rubidium tantalum fluoride RbTaF₃ (space group Pm3̄m, no. 221) / MACE-MPA-0 (machine-learned potential) / volume: 15.1 Å³ per atom
Ti2CN (space group R-3m), +2% biaxial strain in the (0001) plane / r2SCAN / volume: 10.1 Å³ per atom
chromium iron cobalt silicide CrFeCoSi (space group F4̄3m, no. 216), under 10 GPa / MACE-MPA-0 (machine-learned potential) / volume: 10.5 Å³ per atom
aluminum indium nitride AlInN₂ (space group P3m1, no. 156) / r2SCAN / volume: 12.9 Å³ per atom
HfZrN2 (space group P-6m2) / LDA / volume: 11.4 Å³ per atom
1T-TaSe₂ (space group P3̄m1, no. 164), ε_biax = -3% in the (0001) plane / r2SCAN+rVV10 / volume: 21.3 Å³ per atom [measured: unstrained TaSe2 (P63/mmc): volume = 21.67 Å³/atom (diffraction)]
Cs₂AgSbCl₆ double perovskite, ε_biax = +1% in the (110) plane / PBEsol / volume: 29.8 Å³ per atom [measured: unstrained Cs2AgSbCl6 (Fm-3m): volume = 30.32 Å³/atom (213 K, diffraction)]
α-CaF₂ / r2SCAN / volume: 13.4 Å³ per atom [measured: volume = 13.59 Å³/atom (diffraction)]
B8 N5 P3 (space group P3m1, no. 156) / PBE+D3(BJ) / volume: 10.3 Å³ per atom
barium titanium tin oxide Ba₂TiSnO₆ (space group Amm2, no. 38), uniaxial [001] strain of +1.6% / rigid-ion Morse (force field) (remark: doubtful) / volume: 13.6 Å³ per atom
lithium cadmium iron fluoride LiCdFeF₆ (space group P3̄1c, no. 163) / PBE+U / volume: 12.7 Å³ per atom
Ag1 F2 H1 Li2 (space group P3̄m1, no. 164), ε_biax = -1.5% in the (0001) plane / PBEsol / volume: 9.7 Å³ per atom
magnesium thallium indium hydride Mg₂TlInH₆ (space group P4/mmm, no. 123) / PET-OMat-S (machine-learned potential) / volume: 13.0 Å³ per atom
lanthanum yttrium oxide La₃YO₆ (space group P3m1, no. 156), uniaxial [11̄00] strain of -3% / MACE-MPA-0 (machine-learned potential) / volume: 15.9 Å³ per atom
Mg2SiO4 (space group Pbam), at 7.5 GPa / r2SCAN / volume: 8.5 Å³ per atom [measured: Mg2SiO4 (Pnma) at ambient pressure: volume = 10.36 Å³/atom (295 K, diffraction)]
copper bismuth sulfide CuBiS₂ (space group R3̄m, no. 166) / r2SCAN / volume: 19.8 Å³ per atom [measured: CuBiS2 (Pnma): volume = 21.85 Å³/atom (diffraction)]
barium aluminum hafnium oxide BaAl₂HfO₆ (space group Imm2, no. 44) / LDA / volume: 10.5 Å³ per atom
Hg1 Se2 Te2 Zn3 (space group Pmm2, no. 25), ε_biax = -0.5% in the (001) plane / r2SCAN / volume: 27.1 Å³ per atom
intermetallic Fe₂Sn (space group Cmmm, no. 65) / PET-OMat-S (machine-learned potential) (remark: doubtful: it relaxed to a cell whose proportions differ from the given one's by over 8%) / volume: 15.2 Å³ per atom [measured: Fe2Sn (P63/mmc): volume = 13.45 Å³/atom (diffraction)]
lanthanum scandium oxide LaScO₃ (space group P3m1, no. 156) / SevenNet-0+D3(BJ) (machine-learned potential) / volume: 13.8 Å³ per atom [measured: LaScO3 (Pnma): volume = 13.31 Å³/atom (diffraction)]
intermetallic MgLaHg₂ (space group Fm3̄m, no. 225), uniaxial [110] strain of +2% / PBE / volume: 26.0 Å³ per atom
ScIn2GaN4 (space group P3m1), +1.2% biaxial strain in the (0001) plane / CHGNet 0.3.0 (machine-learned potential) / volume: 14.8 Å³ per atom
H2 K1 Li1 O2 (space group P4̄m2, no. 115) / MACE-MPA-0 (machine-learned potential) (remark: doubtful: it relaxed to a cell whose proportions differ from the given one's by over 8%) / volume: 13.8 Å³ per atom
intermetallic Fe₇Co (space group P2/m, no. 10) / PBE / volume: 11.5 Å³ per atom
Ba2SrTi3O9 (space group Amm2) / SevenNet-l3i5 (machine-learned potential) / volume: 13.2 Å³ per atom
thallium copper tin sulfide Tl₂Cu₂SnS₄ (space group Ibam, no. 72), ε_biax = +1.2% in the (100) plane / PET-OMat-S (machine-learned potential) / volume: 23.7 Å³ per atom [measured: unstrained Tl2Cu2SnS4 (Ibam): volume = 22.58 Å³/atom (175 K, diffraction)]
willemite-II Si₃N₄ / PBEsol+D3 / volume: 9.6 Å³ per atom [measured: Si3N4 (P63/m): volume = 10.42 Å³/atom (diffraction)]
lead zirconium titanium oxide Pb₂ZrTiO₆ (space group P4mm, no. 99) / MACE-MPA-0+D3(BJ) (machine-learned potential) / volume: 14.0 Å³ per atom
niobium molybdenum nitride NbMoN₂ (space group P6̄m2, no. 187), ε_biax = +2% in the (0001) plane / r2SCAN / volume: 10.8 Å³ per atom
La4Al3FeO12 (space group Im-3m), +1.2% biaxial strain in the (001) plane / r2SCAN (remark: doubtful) / volume: 11.2 Å³ per atom
cobalt nickel oxide CoNiO₂ (space group R3̄m, no. 166), ε_biax = -2.4% in the (0001) plane / PBE / volume: 9.1 Å³ per atom
Sr3PdVO6 (space group R-3c) / PBE+U / volume: 14.0 Å³ per atom